First-principles data

## ordered Si1.5Ge1.5N4 in R-3m, #166
r²SCAN results
me*: 0.37 mₑ

## HfThCl8 in I-4m2, #119, (110) in-plane biaxial strain of +1.5%
GGA-PBEsol results
total (electronic + ionic) dielectric constant: 13.0

## Mn2AlB2 MAB phase in Cmmm
r²SCAN results
a: 2.868 Å
lattice constant b: 11.04 Å
c lattice constant: 2.813 Å
crystal density: 5.908 g/cm^3
mean NN distance: 1.994 Å
shortest B nearest-neighbour distance: 1.741 Å
measured: a = 2.918, b = 11.038, c = 2.893 Å (orthorhombic Fe2AlB2-type MAB phase, single crystal, on the paper's own axes)

## chromium tetraboride in Pnnm, #58
HISS results
DOS near EF (about ±0.4 eV): 0.060 states/eV per atom

## orthorhombic antimony(III) selenide
HSE06+D3 results
calculated minimum direct band gap: 1.461 eV
measured: smallest direct gap = 1.22 eV

## GaO in Immm, at 2 GPa
GGA-PBEsol results
remark: without LO-TO splitting
top zone-centre optical mode: 574 cm^-1

## KCuC2 in C2/m, #12
r²SCAN results
total (electronic + ionic) dielectric constant: 6.2

## MgCu5 in P6/mmm, #191
HSE results
volume per atom: 14.2 Å³ per atom

## Cu3Au-type MnNi3, uniaxial strain ε = -1% along [001]
HISS results
largest single-site spin moment (m_max): 4.060 Bohr magnetons
measured: unstrained MnNi3 (Pm-3m): ordered moment = 3.15 μB (for Mn, atomically ordered alloy, approximate value)

## SrMgInZn in R3m, #160
GGA-PBEsol results
ρ0λ averaged over transport directions: 17.64 10⁻¹⁶ Ω m²
product of resistivity and electron mean free path in the ab plane: 15.84 10⁻¹⁶ Ω m²
ρλ product along [001]: 22.84 10⁻¹⁶ Ω m²
Poisson's ratio (Hill): 0.266
polycrystalline longitudinal elastic wave velocity vl: 3.677 km/s
polycrystalline shear wave velocity: 2.078 km/s

## NH4At in Imm2, #44, (001) in-plane biaxial strain of +2%
PBEsol0 results
calculated minimum direct band gap: 4.370 eV

## CrFeCoPb in F-43m, #216, constrained to the CrFeCoGe lattice
r²SCAN results
mean NN distance: 2.457 Å
⟨d⟩ from the Pb site to its 8 NNs: 2.457 Å

## Ir7Zn in Fm-3m, #225
PET-MAD-S 1.6 (machine-learned potential) results
volume per atom: 14.1 Å³ per atom

## HfTeH2 in I4mm, #107
WC results
mh* (harmonic average over directions): 0.757 mₑ

## Ba3SiSe5 in I4/mcm
DD-RSH-CAM+SOC results
calculated minimum direct band gap: 2.884 eV
measured: Ba3SiSe5 (orthorhombic, Pnma): band gap = 2.58 eV

## TaNbV2Al2 in Imm2, #44
DFT-LDA results
remark: doubtful: it includes the strain energy of another functional's geometry
mixing enthalpy with respect to Imma TaVAl and Imma NbVAl: 2.613 meV per atom

## Zr2Se in P-3m1, #164, constrained to the Zr2S lattice
HSE results
DOS near EF (about ±0.2 eV): 0.245 states/eV per atom
mean magnitude of the group velocity on the Fermi surface: 4.125 10⁵ m/s

## CaScSb in P4/nmm, #129
GGA-PBEsol results
remark: doubtful
phonon-induced electrical resistivity parallel to the basal plane at room temperature: 76.46 μΩ cm
phonon contribution to the c-axis resistivity at room temperature: 99.01 μΩ cm
λe-ph: 0.379
conduction-electron mean free path at room temperature: 3.959 nm

## NaAu3ZrTe4 in P-43m, #215
r2SCAN0 results
calculated minimum direct band gap: 2.452 eV

## Rh2ZnSi in P4/mmm, #123, constrained to the Rh2ZnAl lattice
GGA-PBEsol results
product of resistivity and electron mean free path in the ab plane: 12.24 10⁻¹⁶ Ω m²
ρλ product along [001]: 23.89 10⁻¹⁶ Ω m²

## Sc3RhAl3Si2 in P-62m
MACE-MPA-0 (machine-learned potential) results
formation energy per atom: -0.86 eV/atom

## SrAg2P4 in I4/mmm, #139, constrained to the SrPd2P4 lattice
mBEEF results
DOS near EF (about ±0.2 eV): 0.333 states/eV per atom

## Cu2HgGeTe2SSe in Cm, #8
PET-MAD-S 1.6 (machine-learned potential) results
polycrystalline shear modulus in the Voigt-Reuss-Hill approximation: 20.91 GPa
polycrystalline Young's modulus (Hill): 55.72 GPa
largest normal-mode wavenumber at the simulation cell's Brillouin-zone center: 301.0 cm^-1
mixing enthalpy with respect to Cm Cu2HgGeS3Se and Cm Cu2HgGeTe3Se: 23.71 meV per atom
Poisson's ratio (Hill): 0.333
polycrystalline longitudinal elastic wave velocity vl: 3.623 km/s

## ordered Bi2Se0.5Te2.5 in R-3m, #166, uniaxial strain ε = +1.6% along [1-100]
r2SCAN+rVV10 results
lowest ω_opt(Γ) (< 0 if imaginary): 15.20 cm^-1

## Pt2B in P63/mmc
SCAN results
formation energy per atom: -0.25 eV/atom

## Rh4NiPtAl6 in I4/mmm, #139
r²SCAN results
lowest ω_opt(Γ) (< 0 if imaginary): 89.26 cm^-1

## Na3TeF in Pm-3m, #221
r²SCAN results
lowest ω_opt(Γ) (< 0 if imaginary): 112.7 cm^-1

## ordered Sn0.25Si0.25Ge0.5 in P3m1, #156, (0001) in-plane biaxial strain of +3%
WC results
calculated VBM–CBM gap: 0.00 eV

## V4AuAlC2 in P-6m2, #187
r²SCAN results
volume per atom: 12.1 Å³ per atom

## In2Al5P3As4 in R3m
r²SCAN results
lowest ω_opt(Γ) (< 0 if imaginary): 35.16 cm^-1

## Mg3Cd2ZnS6 in P3m1, #156
PET-OMat-S+D3(BJ) (machine-learned potential) results
elastic stiffness constant C44: 16.39 GPa
Poisson's ratio (Hill): 0.365
polycrystalline longitudinal elastic wave velocity vl: 5.017 km/s
polycrystalline shear wave velocity: 2.316 km/s
elastic Debye temperature θD: 274.1 K

## MoTaC2 in P6_3/mmc, #194, constrained to the MoVC2 lattice
GGA-PBEsol results
DOS near EF (about ±0.2 eV): 0.432 states/eV per atom